At the DFT (PBE) level, orthorhombic CoVC2 (space group Pnma) shows a volume per atom of 8 Å^3/atom.
According to DFT (PBE), HfTi2TaN4 (space group P2/m) has a volume per atom of 10 Å^3/atom.
Measurements on ZnS (P63mc) find a volume of 19.81 Å³/atom (diffraction). According to vdW-DF-cx, wurtzite ZnS (space group P63mc) (started as wurtzite) has a volume per atom of 19 Å^3/atom.
At the DFT (PBEsol) level, HfZr3Se8 (space group Pmm2) shows a volume per atom of 23 Å^3/atom.
At the DFT-LDA level, rhombohedral ZnSiN2 (space group R3m) (ε_biax = -2.4% in the (0001) plane) shows a volume per atom of 10 Å^3/atom.
Experiment gives LaSe (Fm-3m) a volume of 27.82 Å³/atom (diffraction). At the rev-vdW-DF2 level, B1 LaSe shows a volume per atom of 28 Å^3/atom.
According to r2SCAN meta-GGA, tetragonal IrRhAl2 (space group P4/mmm) has a volume per atom of 13 Å^3/atom.
In the lab, HgTe (F-43m) shows a volume of 33.70 Å³/atom (diffraction). At the PBE+D3(BJ) level, HgTe (space group F-43m) shows a volume per atom of 36 Å^3/atom.